| formula | symmetry | case | functional | remark | calculated band gap [eV] | observed |
|---|---|---|---|---|---|---|
| Ba2SrSi6 | C2/m | - | r²SCAN+D4+SOC | - | 0.00 | - |
| trigonal Hf3Zr2TiC3N3 | P31m, No. 157 | - | rev-vdW-DF2 | - | 0.00 | - |
| 2H-SiC | - | (10-10) facet, 16.1 Å slab, dangling bonds saturated with H | HSE06@PBE | - | 3.51 | bulk SiC (2H, P63mc): band gap = 3.2 eV |
| monoclinic TiSiN2O | Cc, No. 9 | (0 1 0) facet, 8.7 Å thick | HSE06 | - | 2.95 | - |
| tetragonal HfGeSi4N8 | I-4, No. 82 | - | HSE06@PBE | - | 3.89 | - |
| hexagonal Hf3Mo2WN6 | P-62m, No. 189 | - | vdW-DF-C09 | - | 0.00 | - |
| tetragonal ZrTiCoSi2 | I-4m2, No. 119 | (1 0 0) facet, 7.6 Å thick | PBE | - | 0.00 | - |
| monoclinic ZrTiS2Se2 | Pm, No. 6 | 2D sheet, number of layers: 1 | r2SCAN | - | 0.16 | - |
| hexagonal TiNbN2 | P-6m2, No. 187 | (11-20) facet, 7.4 Å thick | PW91 | - | 0.00 | - |
| rhombohedral Al2S3 | R-3c, No. 167 | - | WC | - | 2.41 | Al2S3 (wurtzite): band gap = 4.1 eV (298 K) |
| β-Li2SO4 | - | (0 0 1) facet, 8.0 Å thick | HSE06@PBE | - | 7.41 | - |
| monoclinic SnGe | P21/m, No. 11 | (0 1 0) facet, 6.6 Å slab, dangling bonds saturated with H | PBE | - | 0.82 | - |
| rucklidgeite (PbBi2Te4) | R-3m | sheet, 2 layers | HSEsol | - | 1.01 | PbBi2Te4 (R-3m): band gap = 0.23 eV (an indirect gap, at 17 K, by angle-resolved photoemission, on a single crystal) |
| rhombohedral Bi | R-3m, No. 166 | (11-20) facet, 11.4 Å thick | RPBE | - | 0.00 | bulk Bi (R-3m): smallest direct gap = 0.01 eV (0 K, L-point gap of a semimetal, indirect band overlap) |
| SnSiO4 | Cmmm | - | PBE | - | 1.89 | - |
| orthorhombic Na2Bi2SeS3 | Imm2, No. 44 | - | PBEsol+D3(BJ) | doubtful: the k-points may have missed a band edge, or a crossing of bands | 0.57 | - |
| GeSb2S2Te2 | R3m | - | HSEsol | - | 0.39 | - |
| orthorhombic PbGeSSe | Pmn21, No. 31 | (1 0 0) facet, 4.0 Å thick | PBEsol | - | 1.10 | - |
| 3R-MoS2 | - | 2D sheet, 3 layers thick | PBEsol | - | 0.94 | - |
| tetragonal BiCuSeO | P4/nmm, No. 129 | - | HSEsol | - | 1.02 | band gap = 0.82 eV (ZrSiCuAs type) |
| W | Im-3m | (111) surface, 7.3 Å film | PBE | - | 0.00 | bulk W (Im-3m): band gap = 0 eV (a metal, no gap) |
| triclinic In2ScGaAl4O12 | P1, No. 1 | - | LDA | - | 2.32 | - |
| orthorhombic SrPbHfTiO6 | Pmmm, No. 47 | - | PBE+U | - | 2.55 | - |
| hexagonal ScNbInC | P63mc, No. 186 | - | r2SCAN | - | 0.00 | - |